Computed values

Q: What does r2SCAN meta-GGA give for YTa(PO4)2(SO4) (Cc)?
A: The magnetization M is 0.00 μB per atom.

Q: What does r2SCAN+rVV10 give for a V_Cu⁰ center in Cu₃SbTe₄ (I4̄2m)?
A: The change in net magnetic moment per vacancy is 0.00 μ_B.

Q: What does r2SCANh give for BiScS₂ (P2₁/m)?
A: The mass density is 5.31 g cm⁻³ and the ΔE vs. competing phases is 54 meV/atom.

Q: What does r2SCAN meta-GGA give for KLi₂Cu₃As₂ (R3̄m)?
A: The mass density is 4.12 g cm⁻³, the ΔE vs. competing phases is 38 meV/atom and the cohesive energy per atom is 3.10 eV per atom.

Q: What does r2SCAN meta-GGA give for Sc₂AlB₆ (P6/mmm)?
A: The mass density is 3.55 g cm⁻³, the cohesive energy per atom is 6.04 eV per atom and the density of states at the Fermi level is 0.229 per eV per atom.

Task: estimate the HSE06 hybrid DFT result for BaLaCuSe₃ (Pnma).
Answer: calculated band gap Eg 1.95 eV

Task: estimate the the study of adsorption in HSE06 (starting from r2SCAN+rVV10's structures) result for the (110) Cs₃SbI surface (C2/m) (slab: large).
Answer: energy of adsorption of CO from the Heyd–Scuseria–Ernzerhof (HSE06) functional -0.33 eV

Task: estimate the r2SCAN meta-GGA result for Ti₂Pd₅Pt₅ (C2/m).
Answer: shear modulus 81 GPa and modulus of elasticity 217 GPa

Q: What does r2SCAN meta-GGA give for YIrCd₂ (Cmcm)?
A: The magnetization M is 0.00 μB per atom.

Task: estimate the r2SCAN+rVV10 result for Tm₆Cu₂Al (Immm) (remark: 4f moments left out).
Answer: magnetization M 0.00 μB per atom

Q: What does r2SCAN+U+rVV10 give for fairfieldite (Ca₂Mn(PO₄)₂·2H₂O)?
A: The compression modulus is 90 GPa.

Task: estimate the r2SCAN meta-GGA result for ScTiP (Pnma).
Answer: mass density 4.11 g cm⁻³, ΔE vs. competing phases 24 meV/atom, cohesive energy per atom 5.25 eV per atom and density of states at the Fermi level 0.46 per eV per atom

Task: estimate the r2SCANh result for Pb₈Zr₅Ti₃O₂₄ (I4mm) (no spin).
Answer: calculated band gap Eg 3.39 eV

Task: estimate the HSE06 hybrid DFT result for CaZn₂O₃ (Immm).
Answer: calculated minimum direct band gap 3.63 eV

Task: estimate the r2SCAN meta-GGA result for a V_O⁰ center in SrAs₂O₆ (P3̄1m) (O-rich).
Answer: formation energy 4.17 eV

Q: What does r2SCAN meta-GGA give for the (011) Y₃Pt₂Ga₉ surface (Immm)?
A: The electron work function is 4.01 eV.

Q: What does r2SCAN+rVV10 give for PbMgF₄ (Cmc2₁)?
A: The magnetization M is 0.00 μB per atom.

Q: What does r2SCAN meta-GGA give for Cu₁₆Zn₇FeSn₈S₃₂ (I4̄)?
A: The calculated band gap Eg is 0.44 eV.

Task: estimate the r2SCAN meta-GGA result for an isolated W solute atom in CoNi₃Si₈ (Pm3̄m).
Answer: dissolution energy of tungsten 1.56 eV, enthalpy of dissolution per W atom at saturation 2.22 eV and volume change per W solute atom 15.5 Å3

Q: What does r2SCAN+rVV10 give for the (100) Sc₃AsTe₃ surface (P2₁/m)?
A: The surface formation energy is 0.47 J m-2.

Q: What does r2SCAN+rVV10 give for Zr₄BN₂ (C2/m)?
A: The magnetization M is 0.00 μB per atom.

Q: What does r2SCAN meta-GGA give for the (100) platinum surface (Fm3̄m) (slab: large)?
A: The E_ads(H) from r2SCAN is -0.75 eV.

Task: estimate the HSE06 hybrid DFT result for AgPN2 (I-42d).
Answer: calculated minimum direct band gap 4.17 eV, calculated band gap including spin-orbit coupling 3.31 eV, mass density 6.30 g cm⁻³ and ΔE vs. competing phases 144 meV/atom

Q: What does an optimally tuned hybrid (PBE-based, with a spin-orbit correction) give for monoclinic diarsenic triselenide?
A: The calculated direct–fundamental bandgap difference (optimally tuned hybrid functional) is 0.25 eV.

Task: estimate the HSE06 hybrid DFT result for Sc2GeO5 (C2/c).
Answer: mean atomic volume 12.7 A^3/atom
In the lab, Sc2GeO5 (C2/c) shows a volume of 12.69 Å³/atom (diffraction).

Task: estimate the GGA-PBEsol result for HfTiC (C2/m) (rich: C).
Answer: surface energy γ of the lowest-energy face in its most stable termination at the carbon-rich limit 1.78 J m-2 and electron work function for the energetically most favorable surface orientation and termination in the carbon-rich limit 4.49 eV

Q: What does the study of a defect in HSE06 (with r2SCAN+rVV10's lattice and size correction) give for a V_Mo center in I-copper(I) tetrathiomolybdate (I4̄2m)?
A: The EC − ED (HSE06) is 1.73 eV, the acceptor transition level of the defect above the valence band maximum (HSE06) is 1.07 eV and the ionisation energy of the defect's deepest level with respect to the nearer band edge (HSE06) is 0.92 eV.

Q: What does r2SCAN+rVV10 give for Ca2CdP2 (Cmc21)?
A: The mass density is 3.61 g cm⁻³, the ΔE vs. competing phases is -46 meV/atom and the cohesive energy per atom is 3.66 eV per atom.

Task: estimate the r2SCAN+rVV10 result for Cu₁₆Mg₇TiSn₈Te₃₂ (I4̄2m).
Answer: mass density 5.51 g cm⁻³, ΔE vs. competing phases 50 meV/atom and cohesive energy per atom 3.33 eV per atom

Task: estimate the r2SCAN+rVV10, against HSE06's band edges result for a Sn_Bi center in Ba₃ScBi₃ (Cmce).
Answer: acceptor level above the VBM 0.34 eV and depth ΔE of the deepest defect level from the closer of Ec and Ev 0.34 eV

Q: What does an optimally tuned hybrid (PBE-based) give for Sr₂LaGa₁₁O₂₀ (Cm)?
A: The tuned short-range Fock exchange fraction α is 28.8 % and the Wannier spread Ω of the orbital used for tuning is 1.07 Å².

Q: What does r2SCAN meta-GGA give for Fe₂Si₃ (P3̄m1)?
A: The E_form of the lowest-energy stoichiometric antisite pair is 1.29 eV.